Calculated properties

crystal & symmetry & case & theory & remark & result & observed \\
\hline
NaBeBi & P63/mmc & - & BEEF-vdW & - & θ$_D$ from the mean sound velocity 216.1 K & - \\
AuAg$_2$Li$_3$At$_6$ & P31m, #157 & - & HISS+SOC & doubtful: it includes the strain energy of another functional's geometry & ΔE$_{mix}$ vs. P3m1 LiAgAt$_2$ and P3m1 LiAuAt$_2$ 0.639 meV/atom & - \\
LuLaS$_2$ & R3m, #160 & - & r²SCAN & doubtful & mean Fermi speed 3.718 10⁵ m/s & - \\
GaInZn & P4/nmm, #129 & - & PET-OMAD-S (machine-learned potential) & - & E$_f$ 0.03 eV/atom & - \\
ordered Zn$_{0.5}$Cd$_{0.5}$Al$_2$O$_4$ & C2/m, #12 & - & r²SCAN+D3(BJ) & - & cell volume per atom 9.9 Å^3/atom & - \\
chalcopyrite InAgSe$_2$ & - & - & r²SCAN & - & E$_f$ -0.54 eV/atom & formation enthalpy = -241.8 kJ/mol \\
Hf$_3$S$_4$Te$_2$ & C2/m, #12 & - & HISS & - & calculated band gap 0.00 eV & - \\
MgNa$_2$H$_4$ & I4/mmm, #139 & - & PET-OMat-S+D3(BJ) (machine-learned potential) & without LO-TO splitting & highest phonon wavenumber at q = 0 (without LO–TO splitting) 1576 1/cm & - \\
InZn$_2$Mg$_4$ & R-3m, #166 & at the lattice parameters of Mg$_4$Au$_2$In & HSE06 & doubtful: the k-mesh, or the interpolation on it, may be too coarse & near-Fermi-level density of states (DOS, window half-width ≈ 0.2 eV) 0.327 states/eV per atom & - \\
wurtzite InP & - & - & r²SCAN & - & cell volume per atom 25.7 Å^3/atom & InP (F-43m): volume = 25.27 Å³/atom (diffraction) \\
In$_3$Mg & I4/mmm, #139 & - & r²SCAN+rVV10 & - & calculated band gap 0.00 eV & - \\
ordered Rb$_{0.25}$K$_{0.75}$BrF & Amm2, #38 & - & HSE06 & - & bulk modulus 20 GPa & - \\
ordered RhCd$_{0.5}$Zn$_{1.5}$ & Cmmm, #65 & - & HSE06 & - & calculated band gap 0.00 eV & - \\
Zn$_{10}$PdCo & C2/m, #12 & - & PET-OMat-S (machine-learned potential) & - & cell volume per atom 14.1 Å^3/atom & - \\
AlSbO$_4$ & P2/c, #13 & at the lattice parameters of AlVO$_4$ & HSE06 & - & calculated band gap 5.41 eV & - \\
SrAu2Sn & R-3m & - & PBEsol & - & lowest ω$_{opt}$(Γ) (< 0 if imaginary) 50.18 1/cm; ab-plane electron-phonon resistivity at 300 K 21.63 μΩ cm; phonon-limited resistivity along the c axis at 300 K 148.0 μΩ cm; EPC constant λ 0.965; electron mean free path at 300 K 5.308 nm & - \\
MgSr$_2$N$_6$C$_6$O$_6$ & R-3, #148 & - & PBEsol & - & E$_f$ -1.29 eV/atom & - \\
PbSiAs$_2$ & I-42d, #122 & - & LDA & - & lowest ω$_{opt}$(Γ) (< 0 if imaginary) 35.32 1/cm & - \\
Pt$_2$TiS$_3$Se$_3$ & Cm, #8 & - & GAM & - & calculated minimum vertical band gap 0.574 eV & - \\
MgGeSe$_3$ & R-3, #148 & - & MACE-MPA-0 (machine-learned potential) & - & E$_f$ -0.47 eV/atom & - \\
ordered Zn$_{0.5}$Hg$_{0.5}$S & Pmn2$_1$, #31 & +1.5% biaxial strain parallel to (001) & r²SCAN & - & elastic strain energy 3.459 meV/atom; ⟨σ$_∥$⟩ (tension positive) 1.617 GPa & - \\
2H-Ag & - & - & SCAN & - & cell volume per atom 17.1 Å^3/atom & volume = 17.81 Å³/atom (diffraction) \\
MgHe$_2$TiF$_6$ & Fm-3m, #225 & - & HSE06 & - & calculated band gap 6.91 eV & - \\
FeSi$_2$ & P4/mmm, #123 & under uniaxial strain of +2% in the [001] direction, other dimensions fixed & vdW-DF3-opt1 & without LO-TO splitting & highest phonon wavenumber at q = 0 (without LO–TO splitting) 508 1/cm & - \\